half-Heusler SnInLi(110), 9.4-Å-thick slab | MACE-MPA-0 (machine-learned potential) | surface energy σ 0.4 J/m2
fluorite-type SrCl2 (Fm-3m), (111) surface, 16.0 Å film | GGA-PBEsol | surface energy σ 0.2 J/m2
NiSi2 (Fm-3m), (111) surface, 12.6 Å film | AM05 | calculated band gap Eg 0.0 eV
Bi4Sb2Te9 (P-1, triclinic), substitutional germanium impurity at the antimony site (Ge_Sb), 1 out of 4 | PET-MAD-S 1.6 (machine-learned potential) (remark: doubtful: it includes the strain energy of another functional's geometry) | ΔE_sub 0.4 eV
Hf4CP4 (I4/mmm), (100) surface, 6.8 Å film | GGA-PBEsol | calculated band gap Eg 0.0 eV
MoSTe, ultrathin sheet | GLLB-SC | calculated band gap Eg 1.4 eV
Pd2Te2SeS (Pm, monoclinic), substitutional chlorine impurity at the selenium site (Cl_Se), 1 out of 4 | GGA-PBE | mean density of states in a window of roughly ±0.4 eV centred on EF 0.450 states/eV per atom
Ta5ZrC6 (P-3m1, trigonal) | vdW-DF-cx | mean density of states in a window of roughly ±0.4 eV centred on EF 0.304 states/eV per atom
CuH2AsO4 (Pna2_1, orthorhombic), neutral hydrogen vacancy (V_H) (site 2 of 2), supercell of 32 atoms | GGA-PBE | average outward relaxation of the first-neighbor shell around the defect 0.031 Å | maximum change in position of a host atom 0.599 Å
Li2TaNbS6 (Pmc21), Hf substituting for Ta, 1 in 4 | LDA (remark: doubtful: it includes the strain energy of another functional's geometry) | ΔE_sub -0.7 eV
NiAs-type LaI(11-20), 6.0-Å-thick slab | r²SCAN+rVV10 | surface energy σ 0.8 J/m2
NiCuAl (Cm), (010) surface, 6.8 Å film | r²SCAN (remark: doubtful: it includes the strain energy of another functional's geometry) | surface energy σ 1.9 J/m2
ferroelectric TaLiO3 (R3c, rhombohedral), substitutional ruthenium impurity at the tantalum site (Ru_Ta), 1 out of 8 | HSE06+D3(BJ) (remark: doubtful) | calculated largest energy gap near the Fermi level 2.634 eV; vs expt.: undoped TaLiO3 (R3c): band gap 4.5 eV (UV absorption edge)
wurtzite AlN (P63mc), (10-10) surface, 13.5 Å film | PBE+D4 (remark: doubtful: it includes the strain energy of another functional's geometry) | surface energy σ 2.5 J/m2
2H-WS2 (P63/mmc) | LDA | calculated band gap Eg 0.8 eV; vs expt.: band gap 1.4 eV (2H, bulk, indirect)
AlScMgO4 (R3m, rhombohedral) | GGA-PBE | E_f -3.1 eV per atom
Pd2PtFe3(110) (P4/mmm, tetragonal), 5.8-Å-thick slab | GGA-PBEsol | work function φ 4.6 eV
Au2O3(010) (Fdd2, orthorhombic), 12.8-Å-thick slab | HSE06@PBE (remark: doubtful: the step to a band edge, which was taken from another method's bands, may not hold here) | calculated minimum vertical band gap 1.202 eV
WNbS2Se2 (P3m1, trigonal), substitutional chlorine impurity at the sulfur site (Cl_S) (next to 3 Nb), 1 out of 8 | GFN1-xTB (tight binding) | mean density of states in a window of roughly ±0.4 eV centred on EF 0.419 states/eV per atom
Zn6Cd3Mg3Se8S4 (Cm, monoclinic) | rVV10 | calculated band gap Eg 1.1 eV
In3P2As (Cm, monoclinic) | GGA-PBEsol | E_f -0.2 eV per atom
AlPt2Co3 (P2/m, monoclinic) | GGA-PBE | mean density of states in a window of roughly ±0.4 eV centred on EF 1.204 states/eV per atom | spin polarization near EF -63.21 % | highest spin magnetic moment among all atomic sites 1.620 μ_B
As2Se2S, sheet | LDA (remark: doubtful: it includes the strain energy of another functional's geometry) | alloy formation energy referenced to the corresponding As2Se3 and As2S3 sheets -6.558 meV/atom
TiCrC2 (R-3m), (11-20) surface, 5.9 Å film | GGA-PBEsol | surface energy σ 3.1 J/m2
TiS2(110) (Pca2_1, orthorhombic), 12.7-Å-thick slab | HSE03 | E_vac − E_VBM 5.9 eV
CdGeP2 chalcopyrite | GGA-PBEsol | V/N 22 Å^3/atom; vs expt.: volume 22.15 Å³/atom (diffraction)
PdCo3(100) (Imm2, orthorhombic), 7.7-Å-thick slab | SevenNet-l3i5 (machine-learned potential) | surface energy σ 2.1 J/m2
Zn2CdTe3(100) (I-4m2, tetragonal), 11.0-Å-thick slab | GGA-PBE (remark: doubtful: it includes the strain energy of another functional's geometry) | surface energy σ 0.2 J/m2
PbGeS3, neutral Pb vacancy in a sheet, 20-atom cell | GGA-PBEsol (remark: doubtful) | E_vac − E_VBM 6.2 eV
SnHfScKO6 (Pm, monoclinic) | rSCAN | average electron effective mass 0.48 m_0
W3NbS8 (Cm, monoclinic) | r²SCAN+D3(BJ) | mean interlayer distance 6.039 Å
W4TeS3Se4 (Pm, monoclinic) | LDA (remark: doubtful: it includes the strain energy of another functional's geometry) | formation energy referenced to the Pm phases of WSSe and WTeSe 4.169 meV/atom